1. Rh2Te3 [Pbcn]: DFT (PBE) total magnetic moment per atom 0.00 μB per atom
2. YCo2Ge2 [I4/mmm]: DFT (PBE) formation enthalpy -0.61 eV atom⁻¹
3. Hf4Os2Ir5Ge6 [I4/mmm, No. 139]: r2SCAN meta-GGA density 15.27 g/cm^3, E_hull (compound itself excluded from the hull) 6 meV per atom, cohesive energy 6.61 eV atom⁻¹, Fermi-level density of states 0.61 per eV per atom
4. EuRu2As2 [I4/mmm, No. 139]: r2SCAN meta-GGA total magnetic moment per atom 1.38 μB per atom [experimental value: saturation moment per atom 1.352 μB (polycrystal, 2 K, SQUID magnetometry in 10 kOe)]
5. V2CoRu [Fm-3m, No. 225]: DFT-LDA total magnetic moment per atom 0.53 μB per atom
6. Eu2Pd4Pt2B [Imm2, No. 44]: r2SCAN meta-GGA total magnetic moment per atom 1.49 μB per atom
7. γ-lithium metaborate, gap: G0W0, wavelength: 589, thickness: 500: r2SCAN with independent particles and G0W0's gap, at long wavelengths zero-frequency IPA refractive index n(0) 1.60, long-wavelength birefringence in the independent-particle approximation 0.007
8. Lu3Ni2PdIn3 [P-62m, No. 189]: r2SCAN meta-GGA elastic shear modulus 40 GPa, Young's modulus 107 GPa
9. BaMnS2 [Pnma, No. 62]: r2SCAN meta-GGA average volume per atom 25.4 Å^3/atom
10. K2NiF4-type dibarium stannate: HSE06 hybrid DFT calculated min. direct gap 4.81 eV, density 6.64 g/cm^3, E_hull (compound itself excluded from the hull) -31 meV per atom [experimental value: Ba2SnO4 (I4/mmm): density 6.4 g/cm³ (nanostructure, experimental, nanocrystalline powder, hydrostatic in toluene)]
11. Ba4Fe3PtO12 [Im-3, No. 204]: DFT (PBE) formation enthalpy -1.78 eV atom⁻¹
12. Cs4O(CO3) [Cmc21]: r2SCAN meta-GGA average volume per atom 26.1 Å^3/atom
13. RhPdZn2 [Fm-3m]: r2SCAN meta-GGA density 10.43 g/cm^3, cohesive energy 3.68 eV atom⁻¹, Fermi-level density of states 0.24 per eV per atom
14. C2N4S2 [C2/m]: r2SCAN meta-GGA formation enthalpy 0.38 eV atom⁻¹
15. Lu2Sc2ReNi3 [Pn-3m, No. 224]: r2SCAN meta-GGA average volume per atom 17.0 Å^3/atom
16. Hf2Ni6Be11 [R-3m, No. 166]: r2SCAN meta-GGA average volume per atom 9.9 Å^3/atom
17. Co2RhPt2 [P41212]: r2SCAN meta-GGA total magnetic moment per atom 1.23 μB per atom
18. Pr4Mn3GeO12 [P2_1, No. 4]: r2SCAN+U density 6.77 g/cm^3, E_hull (compound itself excluded from the hull) -1 meV per atom
19. wurtzite beryllium monoxide: AFQMC on cohesion (against r2SCAN) AFQMC correction to E_coh -0.10 eV atom⁻¹
20. Sr4Ag2C6Se5 [P321, No. 150]: r2SCAN meta-GGA calculated band-gap energy 0.13 eV
21. CaPt6B2 [Cmcm, No. 63]: DFT (PBE) calculated band-gap energy 0.00 eV
22. niobium diantimonide (NbSb2) [C2/m, No. 12]: DFT (PBE) total magnetic moment per atom 0.00 μB per atom
23. BaAl2Se2S2 [Cccm, No. 66]: HSE06 hybrid DFT average volume per atom 27.7 Å^3/atom
24. LaIrSi [P4/nmm, No. 129]: DFT (PBE) total magnetic moment per atom 0.00 μB per atom
25. Ag3F8 [P2_1/c, No. 14]: r2SCAN meta-GGA mass loss as F2 in the first decomposition step 2.2 %
26. TiW2B6 [P6_3/mmc, No. 194]: DFT (PBE) elastic shear modulus 182.1 GPa, Young's modulus 454 GPa
27. Ni2Ga [P6_3/mmc, No. 194], NSP calculation: r2SCAN meta-GGA formation enthalpy -0.30 eV atom⁻¹
28. Mg3Ir5B2 [P4/mbm, No. 127]: DFT (PBE) total magnetic moment per atom 0.00 μB per atom
29. Sc7NCl12 [R-3, No. 148]: r2SCAN+rVV10 density 3.02 g/cm^3, cohesive energy 4.81 eV atom⁻¹, Fermi-level density of states 0.179 per eV per atom
30. barium titanium trisulfide (BaTiS3) [Pm-3m, No. 221]: r2SCAN+rVV10 density 4.22 g/cm^3, E_hull (compound itself excluded from the hull) 51 meV per atom, cohesive energy 5.20 eV atom⁻¹
31. RbAu3Se2 [P-3m1, No. 164]: r2SCAN+rVV10 incompressibility 21 GPa
32. nickel thioindate (NiIn2S4) [Imma, No. 74]: DFT (PBE) average volume per atom 21.2 Å^3/atom